Computed values

(100)-oriented CrFeCo2 surface in #119, 3.5 Å film / HSE06 (remark: doubtful) / E_vac − EF: 4.16 eV
V2GaC in P63/mmc, (10-10) surface, 7.5 Å film / rev-vdW-DF2 / near-Fermi-level density of states (DOS, window half-width ≈ 0.2 eV): 0.856 states/eV per atom
(100)-oriented LaPt2Ge surface in #62, 11.4 Å film / PBEsol / calculated band-gap energy: 0.00 eV
CuAu-ordered copper indium disulfide, chromium-for-indium substitution, 1 in 8 / PBEsol / substitution energy: 0.81 eV
Ni4AgIn in #216, palladium-for-silver substitution, 1 in 4 / r2SCAN (remark: not the ground state; doubtful) / near-Fermi-level density of states (DOS, window half-width ≈ 0.4 eV): 0.990 states/eV per atom
AuCu3 in #47, palladium-for-gold substitution, 1 in 8 / r²SCAN+SOC (remark: doubtful: it includes the strain energy of another functional's geometry) / substitution energy: -0.34 eV
HfNb2Ir9 in P-3m1 / LDA / formation enthalpy: -0.72 eV per atom
Ta3CSe3 in #148 / r²SCAN+D3(BJ) / calculated band-gap energy: 0.00 eV
Zr3ZnIn2 in #123 / HSE06 / near-Fermi-level density of states (DOS, window half-width ≈ 0.4 eV): 0.587 states/eV per atom
In4GaAl3Sb8 in #1, neutral missing antimony atom (site 5 of 8), 32-atom cell / HSE06 / calculated electronic gap between occupied and empty levels: 0.000 eV
(100)-oriented HfRuSi surface in #62, 9.5 Å film / HSE06 (remark: doubtful: it includes the strain energy of another functional's geometry) / surface formation energy: 2.92 J m⁻²
(11-20)-oriented EuAuAs surface in #194, 6.6 Å film / HSE06 (remark: doubtful: it includes the strain energy of another functional's geometry) / surface formation energy: 0.90 J m⁻²
γ-indium(II) selenide in #160, lutetium-for-indium substitution (site 1 of 2), 1 in 14 / HSE06+D3(BJ) / calculated largest gap near EF: 1.166 eV / calculated electronic gap between occupied and empty levels: 1.166 eV [experiment: undoped InSe (R3m): band gap 1.35 eV (at an unstated temperature, from exciton peaks in transmission)]
Sn3S5Se, sheet / HISS / calculated largest gap near EF: 2.568 eV / calculated electronic gap between occupied and empty levels: 2.568 eV
quartz (silicon dioxide) in #154, (0001) face, 9.1 Å film / LDA / calculated band-gap energy: 3.89 eV [experiment: bulk SiO2 (quartz, P3121): band gap 9.0 eV (approximate)]
(100)-oriented PrRuGe surface in #129, 4.2 Å film / PBEsol+SOC / E_vac − EF: 3.58 eV
ordered Mg0.75Cd0.25Te in #221 / PBEsol / longitudinal wave speed cL in a polycrystal: 4.071 km/s / shear sound speed (polycrystalline): 2.308 km/s / Debye temperature ΘD from the average sound velocity: 257.3 K
(110)-oriented AuAg4 surface in #139, 8.1 Å film / LDA / E_vac − EF: 4.51 eV
Ba3NbTi2O9 in P-3m1 / PBEsol+DMFT / maximum PM-phase persistent d-shell moment: 0.126 μB / largest equal-time local magnetic moment of any d shell: 1.416 μB
VNi2Te3 in #11 / r²SCAN+D3(BJ) / average volume per atom: 21.4 Å³/atom
(100)-oriented AcHO2 surface in #4, 8.5 Å film / MS2 / E_vac − E_VBM: 4.55 eV
Fe5Pt in R-3m, (11-20) surface, 3.9 Å film / r2SCAN (remark: not the ground state) / surface formation energy: 1.16 J m⁻²
RhNi2Si3 in P4/mmm / PBEsol / average volume per atom: 11.6 Å³/atom
Sr2Pd in #140 / SCAN+rVV10 (remark: doubtful: it includes the strain energy of another functional's geometry) / formation enthalpy: -0.42 eV per atom
LaScNi2Sn2 in P-3m1 / LDA / near-Fermi-level density of states (DOS, window half-width ≈ 0.4 eV): 0.643 states/eV per atom
MgAl2Se4, sheet / HISS / electron affinity: 3.12 eV
TaMnIr2 in #123, gold-for-iridium substitution, 1 in 16 / PBEsol+DMFT / maximum PM-phase persistent d-shell moment: 3.043 μB / largest equal-time local magnetic moment of any d shell: 3.329 μB
(001)-oriented SbP5 surface in #11, 5.4 Å film / r²SCAN+SOC (remark: doubtful: it includes the strain energy of another functional's geometry) / surface formation energy: 0.33 J m⁻²
CaSnO3 in R-3, Ir substituting for Ca, 1 in 8 / r²SCAN+rVV10 / calculated electronic gap between occupied and empty levels: 0.000 eV
LaH2I in #166, freestanding sheet, 1 layer / optB88-vdW / E_vac − E_VBM: 5.91 eV
(101)-oriented WPt5Cu4 surface in #123, 10.9 Å film / PET-OMat-S (machine-learned potential) / surface formation energy: 1.91 J m⁻²
TaMo3Rh2Co2 in #42 / PBEsol / near-Fermi-level density of states (DOS, window half-width ≈ 0.4 eV): 0.822 states/eV per atom / VRH shear modulus G: 110.6 GPa / modulus of elasticity (Hill average): 292.8 GPa / highest Γ-point phonon frequency of the simulation cell: 262.6 cm^-1 / mixing energy relative to Mo2RhCo and Ta2RhCo in the Pmmm structure: -6.648 meV atom⁻¹ / Poisson's ratio from the Hill-averaged bulk and shear moduli: 0.324